{"formula": "chalcopyrite copper aluminum disulfide", "sg": "I-42d", "case": "(110) facet, 9.4 Å thick layer", "xc": "HSE06", "computed direct gap E_g,dir [eV]": 2.878, "experiment": "bulk CuAlS2 (chalcopyrite, I-42d): band gap 3.5 eV"}
{"formula": "Pb2SSe", "sg": "P4/nmm", "case": "antimony substitutional on sulfur, 1 of 8 replaced", "xc": "revTPSS", "remark": "doubtful: the smearing may have much effect on the result", "net spin magnetisation per cell [μB]": 0.002, "maximum local spin moment [μB]": 0.000}
{"formula": "wurtzite indium phosphide", "sg": "P63mc", "case": "(10-10) facet, 7.3 Å thick layer", "xc": "PBE", "mean distance to the closest neighbouring atom [Å]": 2.522, "film thickness measured between the outermost atomic centers [Å]": 5.441, "shortest interatomic contact [Å]": 2.482}
{"formula": "NbPSe", "sg": "Immm", "case": "(100) surface, 8.6 Å film", "xc": "rev-vdW-DF2", "computed band gap E_g [eV]": 0.00}
{"formula": "HfSnS3Se", "sg": "P3m1", "case": "Zr substituting for Hf, 1 in 4", "xc": "PBE+D3(BJ)", "a [Å]": 3.667, "lattice parameter c [Å]": 11.69, "mean dopant-site bond length (CN = 6) [Å]": 2.622, "ΔV_atom/V_atom [%]": 0.083}
{"formula": "BiSbSeTe2", "sg": "R3m", "case": "2D form, 1 monolayer", "xc": "HSE06@PBE", "remark": "doubtful", "VBM depth below vacuum [eV]": 5.25}
{"formula": "GeHfO4", "sg": "P63mc", "xc": "revPBE", "computed direct gap E_g,dir [eV]": 4.640}
{"formula": "In2Ge2O7", "sg": "Fd-3m", "case": "neutral Ge vacancy, 44-atom cell, from the pure elements", "xc": "vdW-DF", "remark": "doubtful: it includes the strain energy of another functional's geometry", "ΔE_f [eV]": 10.36}
{"formula": "InZnScO4", "sg": "R3m", "case": "(11-20) facet, 8.6 Å thick layer", "xc": "MACE-MPA-0 (machine-learned potential)", "γ_surf [J/m²]": 1.00}
{"formula": "W3Ti3C5", "sg": "Cm", "case": "neutral carbon monovacancy (site 2 of 3), 33-atom cell, μ_i = μ_i(pure element)", "xc": "PBEsol", "ΔE_f [eV]": 1.06}
{"formula": "Zn2Mg2STe3", "sg": "Cm", "case": "(010) facet, 10.6 Å thick layer", "xc": "PBEsol", "mean distance to the closest neighbouring atom [Å]": 2.488, "film thickness measured between the outermost atomic centers [Å]": 9.332, "shortest interatomic contact [Å]": 2.301}
{"formula": "tungsten", "case": "(110) facet, 6.8 Å thick layer", "xc": "optB88-vdW", "remark": "doubtful: it includes the strain energy of another functional's geometry", "γ_surf [J/m²]": 3.43, "experiment": "W (bcc, Im-3m): mean surface energy 2.8 J/m²"}
{"formula": "In2Cu3ScO6", "sg": "C2/m", "case": "(010) facet, 4.9 Å thick layer", "xc": "PBEsol", "EA [eV]": 3.87}
{"formula": "matlockite-type bismuth oxyiodide", "case": "2D form, 1 monolayer", "xc": "PBE+D3(BJ)", "EA [eV]": 4.66}
{"formula": "zirconium titanate", "sg": "P21/m", "xc": "PBEsol", "average nearest-neighbor distance around Zr (CN = 7) [Å]": 2.143}
{"formula": "VTiO4", "sg": "Cmmm", "xc": "PBEsol", "density of states within about 0.4 eV of the Fermi energy [states/eV per atom]": 0.427, "spin polarization around the Fermi energy [%]": 83.20, "maximum local spin moment [μB]": 0.894}
{"formula": "lithium indium telluride", "sg": "P3m1", "case": "(11-20) facet, 11.3 Å thick layer", "xc": "PBEsol", "mean distance to the closest neighbouring atom [Å]": 2.703, "film thickness measured between the outermost atomic centers [Å]": 9.956, "shortest interatomic contact [Å]": 2.624}
{"formula": "Pb2SbAs3O12", "sg": "P312", "xc": "r2SCAN", "remark": "doubtful: it includes the strain energy of another functional's geometry", "ΔE_f [eV/atom]": -1.47}
{"formula": "Mo2CrTi3N6", "sg": "P-6", "xc": "r2SCAN", "density of states within about 0.4 eV of the Fermi energy [states/eV per atom]": 0.242, "spin polarization around the Fermi energy [%]": 41.28, "maximum local spin moment [μB]": 1.506}
{"formula": "Al2GaPAs2", "sg": "P3m1", "case": "neutral aluminum antisite on the phosphorus site, 24-atom cell, μ_i = μ_i(pure element)", "xc": "SevenNet-0 (machine-learned potential)", "ΔE_f [eV]": 2.45}
{"formula": "K3P", "sg": "P63/mmc", "case": "(0001) surface, 20.3 Å film", "xc": "HSE06", "computed direct gap E_g,dir [eV]": 0.825}
{"formula": "vacancy-ordered double perovskite Cs2TeCl6", "sg": "Fm-3m", "xc": "PBEsol", "static dielectric constant": 7.4}
{"formula": "WMoS4", "sg": "Pm", "case": "sheet, 2 layers", "xc": "HSE06@PBE", "computed band gap E_g [eV]": 1.79, "experiment": "WMoS4 (alloy, P63/mmc): optical gap 1.87 eV (1 layer, reflectance contrast at room temperature)"}
{"formula": "MgLiH3", "sg": "R3c", "case": "neutral magnesium antisite on the lithium site, 70-atom cell, μ_i = μ_i(pure element)", "xc": "r2SCAN", "remark": "doubtful: it includes the strain energy of another functional's geometry", "ΔE_f [eV]": 2.45}
{"formula": "Mg3ICl5", "sg": "P31m", "case": "neutral copper interstitial, 27-atom cell, μ_i = μ_i(pure element)", "xc": "PET-OMat-S+D3(BJ) (machine-learned potential)", "ΔE_f [eV]": 3.34}
{"formula": "zinc-blende ZnSe", "sg": "F-43m", "case": "(110) surface, 10.0 Å film", "xc": "revPBE+D3(BJ)", "EA [eV]": 3.59, "experiment": "electron affinity 4.12 eV ((110) face, photoemission ionisation energy minus band gap)"}
{"formula": "MoWTe4", "sg": "P21/m", "xc": "r2SCAN", "density of states within about 0.4 eV of the Fermi energy [states/eV per atom]": 0.267}
{"formula": "yttrium dialuminide", "sg": "Fd-3m", "case": "neutral yttrium antisite on the aluminum site, periodic cell with 24 atoms", "xc": "r2SCAN", "density of states within about 0.4 eV of the Fermi energy [states/eV per atom]": 0.506}
{"formula": "Sn3Y", "sg": "Pm-3m", "case": "(111) facet, 8.0 Å thick layer", "xc": "PBEsol", "remark": "doubtful: it includes the strain energy of another functional's geometry", "γ_surf [J/m²]": 0.40}
{"formula": "HgCdZnMgSe4", "sg": "Pm", "xc": "PBE", "ΔE_f [eV/atom]": -0.68}
{"formula": "ZnCdS2", "sg": "P3m1", "case": "neutral sulfur monovacancy (next to 1 Cd and 3 Zn), periodic cell with 36 atoms", "xc": "HSEsol", "computed largest gap near E_F [eV]": 2.321, "computed electronic gap between occupied and empty levels [eV]": 2.321}
{"formula": "cotunnite-type CaH2", "sg": "Pnma", "case": "(010) surface, 5.3 Å film", "xc": "PBEsol", "EA [eV]": 1.15}